Computed values

Within r²SCAN, monoclinic Ba₂InSbP (P2₁/m) (at p = 2 GPa) is found to have a unit-cell edge length a of 8.146 Å, a unit-cell parameter b of 4.525 Å, a unit-cell parameter c of 9.867 Å, a mass per unit volume of 5.283 g/cm3, an average nearest-neighbor distance of 2.839 Å and a smallest first-neighbour distance of phosphorus of 2.500 Å.
Within PBEsol+DMFT, orthorhombic CoReS₄ (Cmmm) is found to have a max. long-lived d moment (PM state) of 0.156 μB, a maximum instantaneous local moment of a d shell of 1.291 μB and a ratio of the quasiparticle effective mass to the band mass of 1.078.
trigonal Ta₂TiGe₃C₆ (P3m1) was studied in MACE-MPA-0 (machine-learned potential), where its Hill shear modulus equals 68.00 GPa, its Hill Young's modulus E_H equals 180.6 GPa, its stiffness matrix element C11 equals 293.5 GPa, its stiffness matrix element C12 equals 115.3 GPa, its stiffness matrix element C13 equals 119.3 GPa and its stiffness matrix element C33 equals 281.3 GPa.
orthorhombic SnGe₁₀C₃ (Imm2) was studied in LDA, where its mean density of states in a window of roughly ±0.4 eV centred on E_F equals 0.187 states/eV per atom.
Within r²SCAN, monoclinic ordered Sr₀.₇₅Ca₀.₂₅CdO₂ (Pm) is found to have a ΔE_f of -2.15 eV atom⁻¹.
PtCuGaAl (F-43m) was studied in r²SCAN, where its mean density of states in a window of roughly ±0.2 eV centred on E_F equals 0.210 states/eV per atom and its ⟨v_F⟩ equals 12.04 10⁵ m/s.
cubic HfO2 (Fm-3m) was studied in HSE06, where its theoretical minimum direct band gap equals 5.413 eV. Experiment gives HfO2 (monoclinic, P21/c) a smallest direct gap of 5.61 eV (powder, 300 K, diffuse reflectance).
Within HSE06, Mo3Ir2Cu3 (R32) is found to have a theoretical energy band gap of 0.00 eV.
tetragonal MnCo₂PtNi₄ (P4/mmm) was studied in r²SCAN, where its V/N equals 11.7 Å³/atom.
Re3Ir (Pm-3m) (+2% biaxial strain in the (001) plane) was studied in r²SCAN, where its mass per unit volume equals 21.04 g/cm3, its average nearest-neighbor distance equals 2.739 Å, its smallest first-neighbour distance of rhenium equals 2.739 Å, its largest Re–ligand distance in the first coordination shell equals 2.794 Å and its strain perpendicular to the (001) plane equals -2.065 %.
Within HISS, Ta5W4Ni (P4/mmm) is found to have a mean density of states in a window of roughly ±0.2 eV centred on E_F of 0.593 states/eV per atom.
Within PET-MAD-S 1.6 (machine-learned potential), Ge4S3Te (Amm2) is found to have a ΔE_f of -0.11 eV atom⁻¹.
Within HSE06, trigonal RbMgCrF₆ (P312) is found to have a maximum spin magnetic moment on a single atom of 2.397 μB.
orthorhombic ordered In₀.₂Ga₀.₈P₀.₈Sb₀.₂ (Imm2) ((001) biaxial strain, ε = +2%) was studied in PBEsol (remark: doubtful: the gap is so narrow that the bands may be crossed or inverted), where its theoretical minimum direct band gap equals 0.135 eV.
Within r²SCAN, tetragonal Sr₃ScPt₄ (P4/mmm) (remark: doubtful) is found to have a mean density of states in a window of roughly ±0.2 eV centred on E_F of 0.347 states/eV per atom.
Within WC, SnSiGeO6 (P1) (+1.6% biaxial strain in the (010) plane) is found to have an electron effective mass m* of 0.49 m_0.
Within EAM (force field), tetragonal FePt₃ (I4/mmm) ((001) biaxial strain, ε = +1.5%) is found to have a strain energy per atom of 4.292 meV atom⁻¹ and an avg. in-plane stress (+ = tension) of 3.202 GPa.
monoclinic Fe₄Pt₃Co (C2/m) was studied in HSE06, where its theoretical energy band gap equals 0.00 eV.
cubic sodium hexafluorotantalate (NaTaF₆) (Fm3̄m) ((111) biaxial strain, ε = +3%) was studied in PBEsol, where its strain energy per atom equals 1.982 meV atom⁻¹ and its avg. in-plane stress (+ = tension) equals 0.594 GPa.
Ge4SSeTe2 (Fmm2) was studied in revTPSS, where its mean density of states in a window of roughly ±0.2 eV centred on E_F equals 0.015 states/eV per atom.
orthorhombic ordered Ba₀.₂₅Sr₀.₇₅Se₀.₂₅Te₀.₇₅ (Amm2) was studied in HSE06, where its unit-cell edge length a equals 4.714 Å, its unit-cell parameter b equals 13.40 Å, its unit-cell parameter c equals 9.447 Å, its mass per unit volume equals 4.796 g/cm3, its average nearest-neighbor distance equals 3.284 Å and its smallest first-neighbour distance of barium equals 3.319 Å.
Within r²SCAN, Ba2NdRuO6 (Fm-3m) (remark: doubtful: the cell isn't fully relaxed) is found to have a magnetization M of 0.57 Bohr magnetons per atom.
Within LDA, L12 triiron aluminide (remark: doubtful) is found to have a ⟨v_F⟩ of 2.588 10⁵ m/s.
Within r²SCAN, V4Pd (Fmmm) (at 12 GPa) is found to have a V/N of 12.9 Å³/atom.
Within HSE06, SnCd3STe3 (P3m1) is found to have a unit-cell edge length a of 4.721 Å, a unit-cell parameter c of 14.11 Å, a mass per unit volume of 5.310 g/cm3, an average nearest-neighbor distance of 2.770 Å, a smallest first-neighbour distance of sulfur of 2.560 Å and a largest S–ligand distance in the first coordination shell of 2.730 Å.
monoclinic Al₂TeS₄ (C2/m) (at the lattice parameters of In₂TeS₄) was studied in LDA, where its theoretical minimum direct band gap equals 1.385 eV.
tetragonal SrRhIrGe₂ (I4̄m2) ((110) biaxial strain, ε = +0.5%) was studied in HSE06, where its mean density of states in a window of roughly ±0.2 eV centred on E_F equals 0.193 states/eV per atom.
Cd4HgTe2Se3 (Cm) was studied in r²SCAN, where its V/N equals 31.5 Å³/atom.
Within PBEsol, orthorhombic Zr₃NbTi₂Ge₄ (Amm2) ((100) biaxial strain, ε = +1.6%) is found to have a V/N of 17.7 Å³/atom.
Hf2TeSe6 (P-31m) was studied in BEEF-vdW, where its V/N equals 29.0 Å³/atom.
trigonal CsKNaP (P3̄m1) was studied in PBEsol, where its bulk modulus K equals 10 GPa.
monoclinic ordered Zr₀.₈Ti₀.₂O (C2/m) was studied in r²SCAN, where its V/N equals 13.1 Å³/atom.